Calculations on ZnMgRb$_{2}$F$_{6}$ (P4/mmm, No. 123) with DFT-HSE06 yield a calculated smallest direct gap of 8.16 eV and a calculated electronic band gap E$_{g}$ with SOC included of 7.66 eV. With DFT-r2SCAN, we obtain for neutral V$_{\mathrm{N}}$ in MoLa$_{2}$N$_{3}$ (Immm, No. 71) (nitrogen-rich environment) a formation energy of 2.12 eV. In experiments on Nb2Sn2O7 (Fd-3m), the band gap is 2.3 eV (powder, diffuse reflectance absorption edge). Calculations on Nb$_{2}$Sn$_{2}$O$_{7}$ (Cmc2$_{1}$, No. 36) with DFT-HSE06 yield a calculated smallest direct gap of 2.75 eV, a calculated electronic band gap E$_{g}$ with SOC included of 2.39 eV, a theoretical density of 5.72 g/cc and a ΔE vs. competing phases of 87 meV atom⁻¹. Calculations on Zr$_{5}$Sb$_{3}$Se (P6$_{3}$/mcm, No. 193) with r2SCAN+rVV10 yield an incompressibility of 121 GPa. With DFT-r2SCAN, we obtain for Ir$_{3}$Ho$_{5}$ (P6$_{3}$/mcm, No. 193) a theoretical density of 12.86 g/cc, a ΔE vs. competing phases of 47 meV atom⁻¹ and a D(E$_{F}$) of 0.54 per eV per atom. Calculations on luzonite-type Ga$_{3}$InN$_{4}$ with a search for surface states (r2SCAN) yield a calculated band gap of the surface at the semilocal level of 1.26 eV. With r2SCAN+rVV10, we obtain for Zn$_{2}$HgMgSe$_{4}$ (I$\bar{4}$2m, No. 121) a theoretical density of 5.62 g/cc, a ΔE vs. competing phases of 29 meV atom⁻¹ and an atomization energy per atom of 2.91 eV per atom. With r2SCAN+rVV10, we obtain for Nb$_{3}$O$_{2}$Te$_{4}$ (C2/m, No. 12) a calculated bandgap of 0.00 eV. Calculations on a (10$\bar{1}$4)-oriented InSi$_{6}$Te$_{8}$ surface (R$\bar{3}$, No. 148) with r2SCAN+rVV10 (remark: perhaps lowered by a distortion) yield a surface energy γ of 0.28 J/m^2. Calculations on ZrPt$_{31}$S$_{32}$ (Imm2, No. 44) with DFT-r2SCAN yield a ΔH$_{f}$ of -0.56 eV per atom. With the study of a defect (r2SCAN, against HSE06's band edges, with one trapped carrier's self-interaction removed), we obtain for Lu$_{\mathrm{Pa}}$ in PaLi$_{3}$S$_{4}$ (P2/c, No. 13) an E$_{form}$ (mid-gap Fermi level, growth conditions favoring the defect) of 0.74 eV. With DD-RSH-CAM, as a correction to r2SCAN, we obtain for a (100)-oriented Al$_{2}$InN$_{3}$ surface (Cmc2$_{1}$, No. 36) an E$_{vac}$ − E$_{CBM}$ (DD-RSH-CAM) of 2.53 eV and an IP (DD-RSH-CAM, most stable surface) of 6.64 eV. Calculations on Sn$_{2}$Rh$_{2}$Sc (P4/nmm, No. 129) with DFT-r2SCAN yield a net magnetization of 0.00 μB per atom. Calculations on ZnHg$_{2}$MgTe$_{4}$ (I$\bar{4}$2m, No. 121) with r2SCAN+rVV10 yield an incompressibility of 44 GPa. With DFT-r2SCAN, we obtain for TiSc$_{4}$N$_{5}$ (I4/m, No. 87) a ΔH$_{f}$ of -2.13 eV per atom. Experimentally, BaS3 (P-421m) has an optical gap of 2.6 eV (give or take 0.1, at room temperature, from a Tauc plot of transmittance, on a polycrystalline film). Calculations on BaS3 (P-421m) with evGW0 from r2SCAN yield a lowest direct quasiparticle bandgap at the evGW₀ level of 3.26 eV.